- Ga2TeSe (R-3m, No. 166), +1.5% [11-20]/[1-100] shear strain: optB86b-vdW theoretical energy band gap 0.00 eV; vs measured: GaTe0.5Se0.5 (alloy, monoclinic, C2/m): band gap = 1.8 eV (nanostructure, photoluminescence)
- FeSi (Pm-3m): optB88-vdW theoretical energy band gap 0.00 eV; vs measured: FeSi (cubic): band gap = 0.06 eV (approximate, at or below 100 K; gap disappears on warming)
- Ru2Si (P-62m, No. 189), same cell size and shape as Co2Si: HISS theoretical energy band gap 0.00 eV
- MgZnHfTiN4 (P2/m, No. 10): WC theoretical energy band gap 0.76 eV
- K2S2O5 (P21/m, No. 11), (001) biaxial strain, ε_∥ = -2.25%, ε_⊥ = 0: DFT-LDA theoretical energy band gap 3.43 eV
- CuCNTe (P63mc, No. 186): HSE06 hybrid DFT theoretical energy band gap 2.32 eV
- marcasite-type RuAs2 (Pnnm), +3% uniaxial strain along [001]: DFT-LDA theoretical energy band gap 0.36 eV; vs measured: unstrained RuAs2 (Pnnm): band gap = 0.69 eV (powder, temperature-dependent resistivity)
- PtSeSO8 (Cm, No. 8), -0.8% isotropic strain within the (010) plane: HISS theoretical energy band gap 4.64 eV
- KInS2 (R-3m, No. 166): DD-r2SCANH theoretical energy band gap 3.52 eV
- Sr2FeCuO6 (R-3, No. 148): r2SCAN meta-GGA theoretical energy band gap 0.00 eV
- Ti3Si4C7 (R3m), +2% biaxial strain in the (10-10) plane: DFT (PBEsol) theoretical energy band gap 0.60 eV
- HfTa2W3C6 (P4mm): r2SCAN meta-GGA theoretical energy band gap 0.00 eV
- Pb2SnSiAs4 (I-4, No. 82), same cell size and shape as Cd2SnSiAs4: r2SCAN+SOC theoretical energy band gap 0.00 eV
- tetragonal scheelite LuNbO4: HSE06 hybrid DFT theoretical energy band gap 5.35 eV
- BaSrCu2S2F2 (P4mm, No. 99), +3.6% [110]/[001] shear strain: DD-r2SCANH theoretical energy band gap 3.49 eV
- MgZn3O4 (P-43m): HSE06@PBE theoretical energy band gap 3.10 eV; vs measured: Mg0.25Zn0.75O (alloy, wurtzite, P63mc): band gap = 3.8 eV (film, 300 K, optical absorption)
- SiGe (Pmma), +3% biaxial strain in the (010) plane: revM11 theoretical energy band gap 4.18 eV; vs measured: Si0.5Ge0.5 (alloy, amorphous): optical gap = 1.45 eV (film, hydrogenated a-Si,Ge:H, about 50 at.% Ge, glow discharge, Tauc plot)
- Li5BrI4 (I4/mmm, No. 139): HSE06 hybrid DFT theoretical energy band gap 5.25 eV
- MgCu2O3 (Pmmn, No. 59): HSE03 (remark: doubtful: a missing or small moment may come from starting with too little spin, or none) theoretical energy band gap 0.00 eV; vs measured: band gap = 1.0 eV
- Ta3NbCr2 (P4/mmm): r2SCAN+rVV10 theoretical energy band gap 0.00 eV
- Y3S2 (R-3m, No. 166): HSE06 hybrid DFT theoretical energy band gap 0.00 eV
- AlTiTa (P4/nmm, No. 129), same cell size and shape as MgTiTa: SG4 theoretical energy band gap 0.00 eV
- InGaO3 II, pressure: 3 GPa: r2SCAN meta-GGA theoretical energy band gap 2.34 eV; vs measured: InGaO3 (β-Ga2O3 type, C2/m) at ambient pressure: band gap = 3.3 eV (approximate)
- Cs3PS3 (R3m, No. 160), ε_[1-100] = -0.75%, uniaxial: TM theoretical energy band gap 2.43 eV